Relaxed structures from a DFT study of interstitial Au in BN (F-43m)

They can include metastable forms and reference structures, such as a clean host or a free molecule. Learned potentials proposed many of the starting structures, and made any amorphous part.

A periodic cell (AuB64N64, net moment 1 μB), relaxed in HSE06 with forces of up to 0.26 eV/Å left:
129
Lattice="-7.2194 0 7.2194 0 7.2194 7.2194 -7.2194 7.2194 0" pbc="T T T"
B -3.583 1.823 1.794
B -5.358 3.653 1.829
B -7.165 5.459 1.829
B -8.993 7.234 1.794
N -2.68 2.728 2.688
N -4.465 4.533 2.719
N -6.284 6.353 2.72
N -8.089 8.137 2.688
B -3.584 0.013 3.597
B -5.372 1.821 3.627
B -1.771 1.827 3.575
B -7.184 3.633 3.639
B -3.591 3.636 3.583
B -8.996 5.444 3.627
B -5.383 5.435 3.612
B -7.181 7.227 3.583
N -2.724 4.565 4.43
N -6.253 8.094 4.43
N -8.077 9.96 4.443
N -4.492 2.726 4.495
N -6.282 4.535 4.523
N -8.091 6.325 4.495
N -4.486 6.332 4.51
N -9.9 8.137 4.48
B -1.821 3.747 5.282
B -7.071 8.996 5.284
B -7.184 1.819 5.428
B -3.602 1.825 5.361
B -8.999 3.633 5.428
B -5.383 3.627 5.416
B -10.805 5.437 5.429
B -7.19 5.435 5.415
B -3.591 5.448 5.405
B -12.599 7.231 5.429
B -8.993 7.216 5.361
B -5.37 7.227 5.405
N -8.021 8.088 6.147
N -6.071 9.741 6.105
N -9.95 10.017 6.146
N -8.294 11.969 6.101
N -6.28 2.727 6.321
N -8.09 4.537 6.321
N -4.481 4.534 6.315
N -6.284 6.337 6.314
N -9.886 6.353 6.321
N -2.716 6.367 6.318
N -4.45 8.101 6.318
N -11.683 8.15 6.322
B -8.682 9.357 6.506
B -8.995 1.822 7.221
B -10.803 3.629 7.22
B -7.187 3.63 7.221
B -3.574 3.639 7.21
B -12.59 5.447 7.249
B -8.995 5.439 7.221
B -5.382 5.436 7.22
B -1.805 5.47 7.184
B -14.407 7.233 7.22
B -10.803 7.233 7.226
B -7.178 7.243 7.21
B -3.581 7.236 7.216
B -12.597 9.042 7.221
B -5.348 9.012 7.184
Au -7.356 10.687 7.248
B -9.054 8.981 7.956
N -8.089 2.728 8.116
N -9.895 4.537 8.118
N -6.283 4.534 8.117
N -8.096 6.348 8.123
N -4.484 6.332 8.123
N -11.681 6.355 8.121
N -13.499 8.142 8.118
N -6.299 8.137 8.13
N -2.678 8.139 8.119
N -11.688 9.941 8.123
N -4.481 9.946 8.113
N -9.898 11.736 8.129
N -8.091 13.556 8.113
N -9.989 8.047 8.278
N -6.149 11.889 8.273
N -8.25 9.78 8.695
B -8.993 3.632 9.015
B -10.797 5.431 9.027
B -7.179 5.437 9.023
B -12.606 7.239 9.027
B -5.384 7.228 9.028
B -14.404 9.044 9.014
B -12.599 10.857 9.024
B -10.807 12.652 9.027
B -8.975 7.168 9.12
B -10.868 9.061 9.12
B -7.136 8.976 9.2
B -9.059 10.898 9.199
N -8.088 4.542 9.908
N -9.901 6.317 9.948
N -6.281 6.33 9.934
N -11.719 8.136 9.948
N -4.485 8.137 9.921
N -13.495 9.949 9.908
N -11.706 11.756 9.933
N -9.899 13.552 9.921
N -8.074 8.063 10.028
N -6.256 9.944 9.978
N -9.973 9.963 10.028
N -8.092 11.779 9.978
B -7.176 3.642 10.802
B -8.995 5.442 10.816
B -10.804 7.233 10.847
B -12.595 9.041 10.816
B -12.606 12.65 10.838
B -7.176 7.211 10.873
B -9.006 9.03 10.886
B -10.826 10.86 10.873
N -8.09 6.359 11.711
N -9.903 8.134 11.748
N -11.679 9.947 11.713
N -8.092 9.945 11.749
N -13.509 11.747 11.725
N -11.699 13.556 11.736
N -6.273 8.135 11.753
N -9.902 11.763 11.752
B -7.217 5.467 12.604
B -8.999 7.241 12.641
B -10.796 9.037 12.642
B -12.57 10.82 12.606
N -8.091 8.14 13.54
N -9.896 9.945 13.54
N -11.702 11.748 13.543
N -13.508 13.555 13.542

A periodic cell (AuB64N64, charge -1), relaxed in HSE06 with forces of up to 0.26 eV/Å left:
129
Lattice="-7.2194 0 7.2194 0 7.2194 7.2194 -7.2194 7.2194 0" pbc="T T T"
B -3.585 1.826 1.79
B -5.365 3.654 1.824
B -7.163 5.452 1.824
B -8.991 7.232 1.79
N -2.68 2.73 2.682
N -4.466 4.532 2.719
N -6.286 6.351 2.719
N -8.087 8.137 2.682
B -3.58 0.018 3.595
B -5.372 1.825 3.624
B -1.765 1.833 3.572
B -7.184 3.633 3.635
B -3.588 3.641 3.582
B -8.992 5.445 3.624
B -5.384 5.434 3.61
B -7.177 7.229 3.582
N -2.719 4.57 4.423
N -6.248 8.098 4.423
N -8.073 9.964 4.427
N -4.492 2.728 4.49
N -6.282 4.535 4.522
N -8.09 6.324 4.49
N -4.487 6.33 4.511
N -9.895 8.141 4.475
B -1.822 3.734 5.279
B -7.084 8.996 5.28
B -7.181 1.819 5.427
B -3.588 1.842 5.36
B -8.998 3.636 5.427
B -5.379 3.629 5.413
B -10.801 5.446 5.434
B -7.188 5.438 5.412
B -3.587 5.446 5.401
B -12.59 7.236 5.434
B -8.976 7.23 5.36
B -5.372 7.23 5.4
N -7.991 8.095 6.11
N -6.077 9.747 6.096
N -9.942 10.047 6.109
N -8.288 11.962 6.094
N -6.278 2.728 6.32
N -8.089 4.539 6.321
N -4.481 4.535 6.31
N -6.282 6.336 6.31
N -9.879 6.366 6.328
N -2.714 6.365 6.316
N -4.452 8.102 6.316
N -11.671 8.157 6.328
B -8.74 9.299 6.592
B -8.994 1.823 7.219
B -10.806 3.632 7.219
B -7.184 3.633 7.219
B -8.994 5.448 7.222
B -5.379 5.438 7.213
B -1.798 5.455 7.179
B -14.405 7.231 7.219
B -3.581 7.235 7.212
B -7.188 7.258 7.192
B -12.589 9.043 7.222
B -5.363 9.019 7.179
B -10.778 10.849 7.192
B -12.592 5.445 7.253
B -10.793 7.243 7.253
Au -7.376 10.664 7.254
B -9.085 8.951 7.967
N -8.087 2.73 8.113
N -9.895 4.539 8.117
N -6.281 4.537 8.113
N -4.484 6.333 8.12
N -11.684 6.353 8.124
N -8.1 6.355 8.121
N -13.498 8.142 8.117
N -6.302 8.136 8.127
N -2.677 8.14 8.115
N -11.682 9.937 8.121
N -4.483 9.948 8.11
N -9.9 11.735 8.127
N -8.089 13.554 8.11
N -6.146 11.892 8.271
N -10.013 8.024 8.354
N -8.254 9.78 8.722
B -8.992 3.635 9.013
B -10.799 5.43 9.03
B -7.18 5.444 9.019
B -12.607 7.237 9.031
B -5.389 7.233 9.02
B -14.401 9.044 9.012
B -12.593 10.856 9.019
B -10.804 12.648 9.02
B -8.989 7.168 9.136
B -10.869 9.048 9.136
B -7.155 8.986 9.202
B -9.05 10.88 9.201
N -8.086 4.545 9.902
N -6.279 6.331 9.932
N -4.484 8.139 9.918
N -13.492 9.95 9.902
N -11.705 11.757 9.931
N -9.897 13.553 9.918
N -9.902 6.305 9.959
N -11.731 8.134 9.959
N -8.074 8.053 10.04
N -6.255 9.945 9.98
N -9.983 9.963 10.04
N -8.092 11.781 9.979
B -7.176 3.641 10.798
B -8.997 5.44 10.818
B -12.597 9.04 10.819
B -12.604 12.651 10.835
B -10.807 7.23 10.851
B -7.176 7.21 10.875
B -9.007 9.03 10.885
B -10.827 10.86 10.875
N -8.086 6.357 11.714
N -11.68 9.95 11.714
N -13.506 11.749 11.72
N -11.695 13.56 11.736
N -9.904 8.133 11.751
N -6.268 8.136 11.756
N -8.091 9.946 11.751
N -9.9 11.768 11.755
B -7.217 5.461 12.606
B -8.998 7.237 12.641
B -10.8 9.038 12.641
B -12.576 10.818 12.606
N -8.09 8.141 13.539
N -9.896 9.947 13.539
N -11.699 11.752 13.542
N -13.504 13.557 13.542

A periodic cell (AuB64N64, charge +4, net moment 1 μB), relaxed in HSE06 with forces of up to 0.15 eV/Å left:
129
Lattice="-7.2194 0 7.2194 0 7.2194 7.2194 -7.2194 7.2194 0" pbc="T T T"
B -0.01 0.015 0.012
B -1.808 1.82 0.029
B -3.629 3.642 0.033
B -5.442 5.442 0.019
B -1.809 0.037 1.811
B -3.618 1.833 1.821
B -0.02 1.823 1.815
B -5.423 3.634 1.816
B -1.817 3.626 1.821
B -7.23 5.44 1.803
B -3.627 5.41 1.807
B -5.478 7.183 1.755
N -2.715 2.731 2.716
N -4.523 4.53 2.714
N -6.323 6.342 2.713
N -8.129 8.149 2.714
B -3.622 0.045 3.622
B -5.416 1.831 3.621
B -1.818 1.834 3.62
B -7.202 3.642 3.611
B -3.617 3.625 3.619
B -0.027 3.645 3.632
B -5.433 5.41 3.613
B -1.803 5.41 3.63
B -8.992 5.501 3.609
B -3.628 7.042 3.639
B -7.24 7.245 3.604
B -5.552 9.04 3.68
N -4.521 2.73 4.519
N -6.327 4.532 4.517
N -2.713 4.53 4.522
N -4.535 6.304 4.534
N -8.108 6.366 4.53
N -6.361 8.117 4.54
N -9.935 8.151 4.52
N -8.131 9.953 4.523
B -5.43 0.034 5.429
B -7.204 1.816 5.436
B -3.62 1.831 5.416
B -5.418 3.626 5.419
B -1.812 3.634 5.423
B -7.215 5.437 5.426
B -3.608 5.41 5.435
B -0.013 5.441 5.439
B -5.437 7.222 5.443
B -9.036 7.264 5.426
B -7.257 9.056 5.442
B -8.994 3.633 5.478
B -10.856 5.511 5.489
B -1.753 7.185 5.477
B -5.505 10.884 5.511
B -3.679 9.031 5.574
N -6.326 2.725 6.325
N -8.11 4.538 6.347
N -4.519 4.533 6.324
N -6.33 6.335 6.324
N -2.712 6.343 6.321
N -11.745 8.146 6.322
N -8.129 8.145 6.321
N -9.932 9.951 6.319
N -8.134 11.759 6.329
N -9.932 6.367 6.35
N -4.535 8.111 6.367
N -6.368 9.952 6.367
B -5.434 1.817 7.205
B -7.23 3.617 7.23
B -3.609 3.643 7.2
B -9.036 5.438 7.243
B -5.424 5.445 7.211
B -1.801 5.441 7.227
B -10.85 7.229 7.201
B -7.228 7.243 7.227
B -3.608 7.248 7.238
B -9.016 9.048 7.188
B -7.235 10.864 7.236
B -5.439 9.053 7.259
N -8.127 2.725 8.132
N -9.937 4.532 8.131
N -6.35 4.544 8.103
N -11.743 6.343 8.135
N -8.131 6.333 8.127
N -4.526 6.38 8.09
N -13.539 8.145 8.136
N -9.923 8.09 8.057
N -6.325 8.148 8.126
N -2.713 8.149 8.132
N -8.112 9.946 8.109
N -11.732 9.956 8.112
N -4.524 9.953 8.134
N -9.941 11.75 8.133
N -6.333 11.759 8.136
N -8.132 13.562 8.132
B -10.8 8.997 8.784
B -5.476 3.648 8.984
B -7.244 5.443 9.035
B -3.622 5.522 8.966
B -9.015 7.21 9.015
B -5.426 7.268 9.03
B -7.188 9.049 9.015
B -8.958 10.875 8.954
N -11.959 12.025 9.726
N -9.747 9.658 9.75
N -8.13 4.533 9.936
N -9.931 6.312 9.931
N -6.359 6.378 9.929
N -8.06 8.091 9.92
N -4.521 8.152 9.934
N -13.541 9.96 9.946
N -6.322 9.952 9.932
N -8.142 11.746 9.939
N -9.94 13.573 9.934
N -11.703 8.17 9.982
B -10.583 8.846 10.61
B -5.492 5.522 10.837
B -7.203 7.232 10.847
B -8.778 9.002 10.796
Au -10.885 10.927 10.834
N -8.132 6.342 11.742
N -6.324 8.147 11.743
N -9.972 8.154 11.716
N -8.114 9.955 11.733
N -13.555 11.766 11.743
N -11.745 13.579 11.741
N -11.956 9.791 11.992
N -9.765 11.972 11.951
N -8.132 8.144 13.542
N -13.549 13.564 13.549
N -9.944 9.951 13.553
N -11.747 11.766 13.563

A periodic cell (AuB64N64, charge +3), relaxed in HSE06 with forces of up to 0.12 eV/Å left:
129
Lattice="-7.2194 0 7.2194 0 7.2194 7.2194 -7.2194 7.2194 0" pbc="T T T"
B -3.577 1.815 1.825
B -5.355 3.646 1.839
B -7.171 5.463 1.839
B -9.002 7.24 1.824
N -2.684 2.721 2.718
N -4.47 4.527 2.728
N -6.291 6.347 2.728
N -8.096 8.133 2.718
B -5.39 1.816 3.625
B -1.813 1.784 3.571
B -7.192 3.625 3.631
B -3.61 3.622 3.597
B -9.001 5.427 3.625
B -5.39 5.427 3.619
B -10.82 7.217 3.616
B -7.195 7.207 3.597
N -4.489 2.723 4.521
N -6.288 4.529 4.525
N -2.76 4.58 4.455
N -8.095 6.327 4.521
N -4.486 6.331 4.513
N -9.915 8.121 4.511
N -6.237 8.057 4.455
N -8.12 9.912 4.485
B -7.194 1.825 5.431
B -3.63 1.787 5.388
B -8.992 3.623 5.431
B -5.397 3.623 5.429
B -1.946 3.917 5.393
B -10.8 5.422 5.426
B -7.194 5.419 5.429
B -3.626 5.479 5.432
B -12.614 7.237 5.426
B -9.03 7.187 5.388
B -5.339 7.191 5.432
B -6.906 8.871 5.391
B -8.443 9.598 5.873
N -5.986 9.652 6.196
N -8.381 12.054 6.194
N -6.289 2.726 6.33
N -8.091 4.528 6.331
N -4.484 4.533 6.333
N -9.899 6.329 6.325
N -6.285 6.333 6.333
N -2.737 6.396 6.334
N -11.707 8.138 6.325
N -8.111 8.142 6.3
N -4.422 8.081 6.334
N -9.895 9.926 6.3
Au -7.246 10.791 7.038
B -8.994 1.823 7.24
B -10.783 3.617 7.239
B -7.193 3.623 7.236
B -8.992 5.42 7.23
B -10.82 7.216 7.218
B -14.42 7.254 7.239
B -12.616 9.044 7.229
B -3.621 3.677 7.283
B -5.389 5.428 7.255
B -12.574 5.463 7.252
B -1.867 5.558 7.26
B -7.14 7.195 7.283
B -3.577 7.24 7.252
B -5.26 8.95 7.261
B -9.08 8.954 7.415
N -8.092 2.725 8.139
N -9.891 4.529 8.135
N -6.29 4.527 8.142
N -8.089 6.335 8.135
N -4.488 6.329 8.15
N -11.685 6.351 8.129
N -13.507 8.146 8.135
N -6.276 8.122 8.146
N -2.678 8.14 8.146
N -11.7 9.947 8.135
N -4.464 9.934 8.141
N -9.913 11.761 8.145
N -8.103 13.573 8.141
N -9.946 8.09 8.162
N -8.25 9.785 8.326
N -6.159 11.878 8.265
B -8.995 3.622 9.034
B -10.797 5.428 9.032
B -7.183 5.423 9.048
B -12.608 7.24 9.032
B -14.415 9.041 9.033
B -12.613 10.853 9.047
B -8.992 7.209 9.059
B -5.376 7.216 9.064
B -10.828 9.044 9.058
B -7.158 8.996 9.104
B -9.039 10.88 9.103
B -10.82 12.66 9.064
N -8.096 4.528 9.95
N -9.899 6.337 9.929
N -11.7 8.137 9.929
N -4.487 8.132 9.945
N -13.509 9.941 9.949
N -6.287 9.945 9.94
N -8.091 11.749 9.94
N -9.905 13.549 9.945
N -6.291 6.323 9.955
N -8.097 8.121 9.955
N -9.915 9.938 9.955
N -11.713 11.746 9.955
B -9.002 5.465 10.809
B -10.796 7.24 10.837
B -7.183 7.243 10.846
B -12.573 9.034 10.809
B -14.394 10.862 10.835
B -10.794 10.856 10.846
B -8.993 9.042 10.859
B -12.607 12.649 10.859
N -8.109 6.374 11.712
N -9.894 8.142 11.735
N -6.29 8.14 11.745
N -11.664 9.926 11.714
N -8.093 9.944 11.744
N -9.897 11.746 11.745
N -13.534 11.723 11.788
N -11.713 13.543 11.752
B -7.217 5.532 12.617
B -9.01 7.268 12.649
B -10.768 9.026 12.65
B -12.508 10.823 12.618
N -8.097 8.145 13.55
N -9.892 9.939 13.55
N -11.693 11.737 13.554
N -13.519 13.563 13.554

A periodic cell (AuB64N64, charge +3, net moment 2 μB), relaxed in DD-RSH-CAM with forces of up to 0.12 eV/Å left:
129
Lattice="-7.2194 0 7.2194 0 7.2194 7.2194 -7.2194 7.2194 0" pbc="T T T"
B -3.58 1.815 1.816
B -9.002 7.237 1.816
B -5.354 3.648 1.855
B -7.17 5.464 1.855
N -2.682 2.72 2.716
N -4.467 4.525 2.738
N -6.292 6.351 2.738
N -8.097 8.135 2.717
B -5.389 1.815 3.627
B -1.815 1.783 3.576
B -7.194 3.623 3.639
B -3.607 3.619 3.6
B -9.002 5.428 3.627
B -5.39 5.427 3.628
B -10.817 7.22 3.609
B -7.198 7.21 3.6
N -4.486 2.72 4.523
N -6.288 4.529 4.53
N -2.747 4.571 4.457
N -8.097 6.331 4.523
N -4.486 6.331 4.523
N -9.914 8.123 4.51
N -6.247 8.069 4.456
N -8.117 9.92 4.523
B -1.881 3.872 5.327
B -6.944 8.935 5.326
B -7.192 1.823 5.432
B -3.628 1.784 5.392
B -8.994 3.626 5.432
B -5.396 3.621 5.432
B -10.8 5.428 5.424
B -7.196 5.421 5.431
B -3.618 5.465 5.431
B -12.609 7.237 5.424
B -9.033 7.188 5.391
B -5.352 7.199 5.431
B -8.459 9.575 5.958
N -6.021 9.735 6.115
N -8.3 12.014 6.119
N -6.288 2.724 6.331
N -8.093 4.529 6.331
N -4.479 4.529 6.332
N -9.901 6.33 6.327
N -6.288 6.338 6.332
N -2.713 6.37 6.329
N -11.706 8.136 6.327
N -8.116 8.138 6.309
N -4.447 8.103 6.329
N -9.896 9.921 6.309
B -8.994 1.823 7.234
B -10.789 3.624 7.232
B -7.193 3.624 7.233
B -8.994 5.421 7.23
B -5.387 5.43 7.247
B -1.835 5.523 7.242
B -14.413 7.248 7.232
B -10.826 7.21 7.226
B -3.577 7.239 7.241
B -12.615 9.043 7.23
B -5.294 8.982 7.242
Au -7.263 10.771 7.164
B -3.611 3.667 7.275
B -12.574 5.463 7.256
B -7.15 7.206 7.275
B -9.099 8.938 7.476
N -8.093 2.724 8.135
N -9.894 4.529 8.135
N -6.288 4.529 8.136
N -11.689 6.348 8.132
N -8.092 6.337 8.135
N -4.484 6.334 8.138
N -13.508 8.143 8.135
N -6.289 8.142 8.134
N -2.679 8.139 8.136
N -11.699 9.945 8.135
N -4.477 9.942 8.132
N -9.895 11.748 8.134
N -8.094 13.561 8.132
N -9.967 8.069 8.177
N -6.145 11.894 8.288
N -8.307 9.731 8.408
B -8.995 3.621 9.029
B -10.798 5.426 9.036
B -7.179 5.429 9.038
B -12.61 7.239 9.036
B -5.375 7.227 9.05
B -14.415 9.042 9.029
B -12.607 10.857 9.038
B -10.81 12.662 9.05
B -8.996 7.199 9.072
B -10.838 9.04 9.072
B -7.18 8.982 9.132
B -9.054 10.859 9.131
N -8.092 4.529 9.944
N -9.902 6.33 9.937
N -6.286 6.333 9.939
N -11.706 8.134 9.937
N -4.487 8.136 9.937
N -13.508 9.944 9.944
N -6.291 9.942 9.949
N -8.095 11.746 9.949
N -11.704 11.751 9.939
N -9.901 13.55 9.937
N -8.098 8.102 9.979
N -9.935 9.938 9.978
B -7.152 3.665 10.814
B -8.997 5.464 10.807
B -10.799 7.237 10.846
B -7.181 7.239 10.849
B -12.573 9.039 10.807
B -10.797 10.857 10.848
B -12.595 12.661 10.834
B -9 9.036 10.872
N -8.098 6.37 11.71
N -9.899 8.137 11.745
N -6.287 8.138 11.746
N -11.667 9.938 11.709
N -8.095 9.941 11.749
N -13.508 11.748 11.745
N -9.898 11.75 11.745
N -11.706 13.55 11.742
B -7.179 5.521 12.59
B -9.001 7.262 12.646
B -10.775 9.035 12.646
B -12.516 10.859 12.589
N -8.095 8.142 13.548
N -9.895 9.942 13.548
N -11.696 11.746 13.548
N -13.51 13.56 13.548

A periodic cell (AuB64N64, charge +2, net moment 1 μB), relaxed in DD-RSH-CAM:
129
Lattice="-7.2194 0 7.2194 0 7.2194 7.2194 -7.2194 7.2194 0" pbc="T T T"
B -3.58 1.817 1.819
B -5.362 3.649 1.839
B -7.168 5.456 1.838
B -9 7.237 1.819
N -2.683 2.722 2.717
N -4.47 4.525 2.731
N -6.293 6.348 2.732
N -8.096 8.134 2.718
B -5.392 1.817 3.624
B -1.809 1.789 3.579
B -7.193 3.623 3.63
B -3.608 3.624 3.599
B -9 5.425 3.624
B -5.39 5.427 3.621
B -10.818 7.218 3.614
B -7.193 7.21 3.599
N -4.488 2.722 4.522
N -6.288 4.529 4.527
N -2.756 4.577 4.455
N -8.095 6.329 4.522
N -4.487 6.33 4.516
N -9.913 8.123 4.511
N -6.242 8.062 4.456
N -8.12 9.916 4.5
B -7.193 1.823 5.43
B -3.623 1.79 5.394
B -8.995 3.624 5.431
B -5.395 3.623 5.43
B -1.908 3.921 5.372
B -10.803 5.422 5.426
B -7.194 5.422 5.43
B -3.621 5.475 5.432
B -12.614 7.234 5.427
B -9.027 7.194 5.394
B -5.343 7.196 5.432
B -6.902 8.907 5.375
B -8.436 9.605 5.917
N -5.983 9.681 6.161
N -8.353 12.058 6.157
N -6.289 2.725 6.331
N -8.092 4.528 6.331
N -4.482 4.531 6.332
N -9.899 6.33 6.326
N -6.286 6.335 6.332
N -2.733 6.39 6.335
N -11.706 8.137 6.326
N -8.113 8.141 6.305
N -4.428 8.084 6.335
N -9.895 9.924 6.305
Au -7.254 10.786 7.079
B -8.995 1.822 7.237
B -10.79 3.62 7.235
B -7.193 3.624 7.235
B -8.994 5.422 7.23
B -1.849 5.538 7.24
B -14.417 7.247 7.235
B -10.822 7.215 7.226
B -3.578 7.239 7.244
B -12.614 9.043 7.23
B -5.28 8.967 7.242
B -3.608 3.67 7.277
B -5.387 5.429 7.251
B -12.58 5.457 7.257
B -7.146 7.207 7.278
B -9.079 8.953 7.457
N -8.092 2.725 8.137
N -9.893 4.529 8.135
N -6.29 4.527 8.139
N -8.091 6.336 8.135
N -4.487 6.33 8.145
N -11.686 6.35 8.129
N -13.508 8.144 8.135
N -6.282 8.128 8.141
N -2.678 8.14 8.143
N -11.7 9.945 8.135
N -4.468 9.937 8.137
N -9.907 11.754 8.14
N -8.1 13.569 8.137
N -9.956 8.08 8.167
N -6.152 11.886 8.272
N -8.282 9.749 8.383
B -8.995 3.623 9.033
B -10.799 5.428 9.033
B -7.182 5.427 9.045
B -12.609 7.237 9.033
B -14.414 9.041 9.033
B -12.609 10.854 9.044
B -8.995 7.206 9.067
B -5.38 7.222 9.055
B -10.83 9.042 9.066
B -7.184 8.992 9.112
B -9.042 10.853 9.111
B -10.814 12.656 9.054
N -8.095 4.528 9.946
N -9.902 6.334 9.932
N -6.289 6.327 9.947
N -11.703 8.135 9.932
N -4.488 8.133 9.941
N -13.508 9.942 9.946
N -6.29 9.943 9.944
N -11.709 11.747 9.947
N -8.093 11.746 9.944
N -9.903 13.548 9.941
N -8.094 8.107 9.97
N -9.929 9.941 9.97
B -8.999 5.467 10.81
B -10.798 7.239 10.841
B -7.189 7.241 10.846
B -12.571 9.037 10.81
B -10.796 10.848 10.846
B -14.384 10.872 10.834
B -12.607 12.649 10.849
B -8.999 9.037 10.862
N -8.101 6.378 11.705
N -9.897 8.139 11.739
N -6.289 8.139 11.745
N -11.661 9.935 11.706
N -8.095 9.942 11.746
N -9.897 11.748 11.745
N -11.711 13.545 11.747
N -13.521 11.735 11.763
B -7.218 5.522 12.609
B -9.008 7.262 12.646
B -10.775 9.029 12.646
B -12.518 10.82 12.61
N -8.097 8.144 13.548
N -9.893 9.94 13.548
N -11.694 11.739 13.551
N -13.516 13.563 13.55

A periodic cell (AuB64N64, charge +1), relaxed in DD-RSH-CAM with forces of up to 0.41 eV/Å left:
129
Lattice="-7.2194 0 7.2194 0 7.2194 7.2194 -7.2194 7.2194 0" pbc="T T T"
B -3.584 1.819 1.813
B -5.37 3.649 1.837
B -7.169 5.448 1.837
B -8.999 7.234 1.813
N -2.681 2.721 2.716
N -4.471 4.525 2.733
N -6.293 6.347 2.734
N -8.096 8.136 2.717
B -5.394 1.819 3.622
B -1.804 1.794 3.588
B -7.194 3.622 3.63
B -3.606 3.625 3.6
B -8.998 5.423 3.622
B -5.391 5.427 3.624
B -10.815 7.221 3.611
B -7.192 7.211 3.6
N -4.488 2.722 4.522
N -6.289 4.528 4.53
N -2.754 4.575 4.452
N -8.095 6.33 4.522
N -4.488 6.33 4.519
N -9.911 8.126 4.513
N -6.244 8.064 4.452
N -8.118 9.92 4.52
B -1.871 3.917 5.35
B -7.192 1.821 5.429
B -3.617 1.795 5.401
B -8.996 3.625 5.429
B -5.393 3.624 5.43
B -10.803 5.423 5.427
B -7.194 5.424 5.43
B -3.615 5.469 5.432
B -12.613 7.234 5.427
B -9.022 7.2 5.401
B -5.348 7.202 5.432
B -6.902 8.946 5.353
B -8.441 9.598 5.976
N -5.983 9.72 6.119
N -8.315 12.056 6.117
N -6.288 2.725 6.331
N -8.092 4.529 6.331
N -4.482 4.529 6.331
N -9.9 6.33 6.327
N -6.289 6.335 6.332
N -2.727 6.383 6.331
N -11.706 8.137 6.327
N -8.113 8.134 6.307
N -4.435 8.09 6.331
N -9.903 9.924 6.306
Au -7.283 10.756 7.133
B -8.997 1.821 7.233
B -10.795 3.623 7.231
B -7.192 3.625 7.234
B -8.995 5.425 7.232
B -5.385 5.432 7.246
B -1.825 5.512 7.218
B -14.414 7.242 7.231
B -10.824 7.212 7.231
B -3.579 7.238 7.234
B -12.611 9.042 7.232
B -5.306 8.992 7.219
B -12.588 5.449 7.257
B -7.155 7.223 7.271
B -10.813 10.881 7.27
B -9.077 8.955 7.519
N -8.092 2.725 8.135
N -9.893 4.529 8.135
N -6.289 4.529 8.136
N -11.69 6.347 8.13
N -8.092 6.335 8.135
N -4.485 6.332 8.139
N -13.508 8.144 8.135
N -6.287 8.134 8.137
N -2.678 8.14 8.137
N -11.701 9.945 8.135
N -4.473 9.941 8.131
N -9.902 11.749 8.137
N -8.096 13.564 8.131
N -9.971 8.066 8.178
N -6.148 11.89 8.278
N -8.307 9.726 8.437
B -8.995 3.624 9.033
B -10.801 5.427 9.035
B -7.181 5.431 9.042
B -12.61 7.235 9.035
B -5.383 7.229 9.043
B -14.413 9.041 9.033
B -12.605 10.855 9.041
B -10.807 12.653 9.043
B -8.994 7.204 9.075
B -10.833 9.042 9.075
B -7.209 8.993 9.119
B -9.043 10.827 9.119
N -8.093 4.528 9.943
N -9.904 6.33 9.935
N -6.286 6.331 9.939
N -11.708 8.132 9.935
N -4.487 8.136 9.937
N -13.509 9.943 9.943
N -11.705 11.75 9.939
N -9.9 13.549 9.937
N -8.093 8.091 9.988
N -9.945 9.944 9.987
N -6.293 9.941 9.95
N -8.095 11.743 9.95
B -8.996 5.468 10.812
B -10.8 7.237 10.844
B -7.192 7.238 10.847
B -12.57 9.041 10.812
B -10.799 10.845 10.847
B -14.378 10.878 10.835
B -12.604 12.652 10.84
B -9.003 9.033 10.864
N -8.093 6.381 11.698
N -9.9 8.136 11.743
N -6.287 8.14 11.746
N -11.657 9.944 11.699
N -8.095 9.941 11.749
N -13.509 11.747 11.743
N -9.897 11.75 11.746
N -11.707 13.549 11.743
B -7.212 5.512 12.603
B -9.004 7.256 12.642
B -10.781 9.033 12.643
B -12.525 10.824 12.603
N -8.096 8.143 13.547
N -9.894 9.941 13.548
N -11.692 11.743 13.547
N -13.512 13.564 13.547
